DFT results

| formula | symmetry | case | method | remark | computed Eg^opt [eV] | lab value |
|---|---|---|---|---|---|---|
| BaCuTeF | No. 129 | structure from r2SCAN relaxation | r2SCAN with independent particles and HSE06's gap, where absorption reaches 1 per μm | - | 2.65 | band gap 2.3 eV |
| pentasilver orthoperiodate | No. 167 | structure from r2SCAN relaxation | G0W0 and the Wannier-Mott model, for the lowest exciton, which may be dark or indirect | with the binding by the Wannier–Mott model | 0.95 | band gap 1.4 eV (optical) |
| Hg3Se2Br2 | No. 12 | at the r2SCAN+rVV10 geometry | G0W0 and the Wannier-Mott model, for the lowest exciton, which may be dark or indirect | estimated for the indirect exciton, with the direct one at 2.75 eV, and with the binding by the Wannier–Mott model | 2.62 | band gap 2.22 eV (direct) |
| rhombohedral dibismuth tritelluride | No. 166 | at the r2SCAN+rVV10 geometry | r2SCAN+rVV10 with independent particles and HSE06's gap, where absorption reaches 1 per μm | - | 1.09 | band gap 0.15 eV (tellurobismuthite) |
| yellow indium monochloride | - | at the r2SCAN+rVV10 geometry | r2SCAN+rVV10 with independent particles and HSE06's gap, where absorption reaches 1 per μm | - | 2.62 | - |
| KBaB5O9 | No. 14 | structure from r2SCAN relaxation | r2SCAN with independent particles and HSE06's gap, where absorption reaches 1 per μm | - | 7.21 | - |
| rock-salt CsF | Fm-3m | on the r2SCAN structure | r2SCAN with independent particles and G0W0's gap, where absorption reaches 1 per μm | by direct transitions alone, 0.68 eV above the indirect gap | 9.73 | band gap 9.9 eV |
| 2H-SnS2 | P-3m1 | on the r2SCAN+rVV10 structure | r2SCAN+rVV10 with independent particles and HSE06's gap, where absorption reaches 1 per μm | by direct transitions alone, 0.45 eV above the indirect gap | 2.77 | band gap 2.22 eV (hexagonal, 300 K) |